Simulation summary

Calculations on Nb$_{3}$SnS$_{8}$ [P$\bar{3}$m1] with r²SCAN+D3(BJ) yield a density of states within about 0.4 eV of the Fermi level of 0.453 states/eV per atom and a highest zone-centre vibration of the computed cell of 340.4 cm⁻¹. With PET-OMAD-S (machine-learned potential), we obtain for WV2SiC4 [P3m1] an elastic constant C44 of 48.79 GPa, a Poisson's ratio (Hill average) of 0.364, a longitudinal speed of sound in a polycrystal of 6.803 km/s, a transverse speed of sound in a polycrystal of 3.143 km/s and an elastic Debye temperature of 469.4 K. Calculations on CoAuBi$_{3}$ [P2$_{1}$/m] ((001) plane strained biaxially by +1%) with r²SCAN (remark: without LO-TO splitting) yield a highest zone-center phonon frequency of 226 cm-1. Calculations on GaAlBP$_{3}$ [P3m1] with DFT-LDA yield a lowest optical phonon at the zone centre (negative if imaginary) of 80.36 cm⁻¹. With GGA-PBEsol, we obtain for Mg$_{2}$V$_{2}$O$_{7}$ [C2/m] ((100) plane strained biaxially by -0.5%) a static dielectric constant of 53.6. In the lab, unstrained Mg2V2O7 (P-1) shows a static permittivity of 10.5 (polycrystal, microwave dielectric measurement). Calculations on YAlN2 [P3m1] (-1.5% biaxial strain in the (10-10) plane, other dimensions held) with DD-RSH-CAM yield a computed smallest direct gap of 3.987 eV. Calculations on GeO [P2$_{1}$3] with GGA-PBEsol yield a volume of 14.1 Å³/atom. With MACE-MPA-0 (machine-learned potential), we obtain for CsKSe [P4$_{2}$/mmc] a lowest optical phonon at the zone centre (negative if imaginary) of 22.94 cm⁻¹. With HSE, we obtain for Rb2LiGaF6 [Fm-3m] a computed smallest direct gap of 8.852 eV. Calculations on HfSn$_{2}$SiO$_{8}$ [I$\bar{4}$m2] with GGA-PBEsol yield a static dielectric constant of 17.9. With HISS+SOC, we obtain for Ba$_{2}$ZnO$_{2}$BrCl [Cm] a bulk modulus of 39 GPa. With GGA-PBEsol, we obtain for CaHfO3 [Cmcm] (remark: without LO-TO splitting) a highest zone-center phonon frequency of 730 cm-1.